Calculated properties

β-gallium monoselenide by r2SCAN+rVV10 -> lattice constant a 3.755 Å, lattice constant c 16.18 Å [lab value: a = 3.755, c = 15.94 Å (hexagonal)]
ScZnGe in P63/mmc by r2SCAN -> lattice constant a 4.101 Å, lattice constant c 14.58 Å
La₂RhCo₃As₄ in C222, orthorhombic, manganese replacing cobalt (Mn(Co)) (5-fold site), site fraction 1/9 by PBEsol -> lattice constant a 5.919 Å, lattice constant b 5.931 Å, lattice constant c 9.490 Å, mean distance from the doped site to its 5 nearest neighbours 2.383 Å, change in volume per atom 0.669 %
HoH₂O₂Cl in P2₁/m, monoclinic by PBEsol -> lattice constant a 6.123 Å, lattice constant b 3.583 Å, lattice constant c 6.517 Å, density 5.670 g/cm³, mean distance to the nearest neighbour 1.441 Å, β of the conventional cell 106.2 ° [lab value: a = 6.213, b = 3.622, c = 6.616 Å (single crystal, 140 K, single-crystal X-ray diffraction, on the paper's own axes)]
B₆PAs₃Sb₂ in P3m1, trigonal by r2SCAN -> lattice constant a 3.473 Å, lattice constant c 17.00 Å
Ti₂CSb in P6₃/mmc, hexagonal by r2SCAN -> lattice constant a 3.239 Å, lattice constant c 13.14 Å, density 6.384 g/cm³, mean distance to the nearest neighbour 2.343 Å, shortest distance between two atoms 2.161 Å
Hf₂NbTi₂C₅ in R3̄m, rhombohedral, vanadium replacing titanium, site fraction 1/8 by r2SCAN -> lattice constant a 3.174 Å, lattice constant c 38.67 Å, mean distance from the doped site to its 6 nearest neighbours 2.177 Å, change in volume per atom -0.585 %
pentamolybdenum trisilicide in C2/c, monoclinic, gold replacing molybdenum (Au(Mo)) (6-fold site), site fraction 1/20 by r2SCAN -> lattice constant a 10.82 Å, lattice constant b 9.627 Å, lattice constant c 4.936 Å, mean distance from the doped site to its 6 nearest neighbours 2.584 Å, change in volume per atom 0.611 %
dizirconium silicide in I4/mcm, tetragonal, manganese replacing zirconium (Mn(Zr)), site fraction 1/16 by PBEsol -> lattice constant a 6.488 Å, lattice constant c 5.259 Å, mean distance from the doped site to its 15 nearest neighbours 3.130 Å, change in volume per atom -2.146 %
Ag₈In₃ in C2/m, monoclinic by r2SCAN -> lattice constant a 9.365 Å, lattice constant b 4.189 Å, lattice constant c 10.73 Å, density 9.864 g/cm³, mean distance to the nearest neighbour 2.939 Å, β of the conventional cell 105.1 °
Hf₆VBi₂ in P31m, trigonal, phosphorus replacing bismuth (P(Bi)), site fraction 1/6 by r2SCAN -> lattice constant a 7.696 Å, lattice constant c 3.752 Å, mean distance from the doped site to its 9 nearest neighbours 2.845 Å, change in volume per atom -2.873 %
In4SnTe5 in I4/mmm by r2SCAN -> lattice constant a 4.435 Å, lattice constant c 31.22 Å, density 6.577 g/cm³, mean distance to the nearest neighbour 3.116 Å, shortest distance between two atoms 3.109 Å